Calculations on YS2 (space group P21/c) with r²SCAN yield a volume of 20.2 Å³/atom.
With GGA-PBEsol, we obtain for Nb13Ti4 (space group I4/m) a volume of 17.3 Å³/atom.
Calculations on CdLa3NaO6 (space group R-3c) with r²SCANh yield a volume of 14.8 Å³/atom.
With r²SCAN+rVV10, we obtain for Mg(OH)2·H2O (space group P21) a volume of 7.1 Å³/atom.
With GGA-PBE, we obtain for MnTi2Si2 (space group P4/mbm) a volume of 14.2 Å³/atom.
Calculations on Fe2MnS4 (space group R3m) with r²SCAN+rVV10 yield a volume of 17.7 Å³/atom.
Calculations on InPd2Th (space group P63/mmc) with r²SCAN yield a volume of 21.4 Å³/atom.
Calculations on Fe4YB4 (space group P42/n) with r²SCAN yield a volume of 10.5 Å³/atom.
Calculations on PbSeS6 (space group C2) with GGA-PBE yield a volume of 30.6 Å³/atom.
With r²SCAN, we obtain for InPd4Mn2Sb (space group P4/mmm) a volume of 16.4 Å³/atom.
Calculations on La3NbSb5 (space group P-62m) (no spin) with r²SCAN+rVV10 yield a volume of 27.7 Å³/atom.
Calculations on Zn12Ag3IrRh8 (space group Cmmm) with r²SCAN yield a volume of 13.8 Å³/atom.
Calculations on VMnO3F3 (space group R3) with r²SCAN+U yield a volume of 11.0 Å³/atom.
Calculations on HfNaI5 (space group Cmmm) with r²SCAN yield a volume of 51.9 Å³/atom.
Calculations on ferric oxide (space group Pbca) with r²SCAN+U yield a volume of 10.0 Å³/atom. In the lab, Fe2O3 (R-3c) shows a volume of 10.06 Å³/atom (diffraction).
With r²SCAN, we obtain for Rh7B3 (space group P63mc) a volume of 11.6 Å³/atom.
Calculations on CePtIn4 (space group Cmcm) with r²SCAN yield a volume of 23.8 Å³/atom.
Calculations on NiMo4P (space group P4/mcc) with r²SCAN yield a volume of 13.9 Å³/atom.
With r²SCAN, we obtain for Yb2Ba3O5Te (space group P4/mmm) a volume of 20.5 Å³/atom. Experiment gives it a volume of 20.34 Å³/atom (180 K, diffraction).
With r²SCAN, we obtain for ScCuAl (space group Amm2) a volume of 16.2 Å³/atom.
Calculations on In2PtLa4Ge3 (space group Immm) with GGA-PBE yield a volume of 26.3 Å³/atom.
With r²SCAN, we obtain for Ni2TlSe2 (space group I4/mmm) (spin-restricted) a volume of 20.1 Å³/atom. When Ni2TlSe2 (I4/mmm) is measured, the volume is 20.04 Å³/atom (diffraction).
With r²SCAN, we obtain for PtBa2H6 (space group Cmce) a volume of 16.0 Å³/atom.
Calculations on Ni2Sr2GeN (space group Immm) with GGA-PBEsol yield a volume of 18.7 Å³/atom.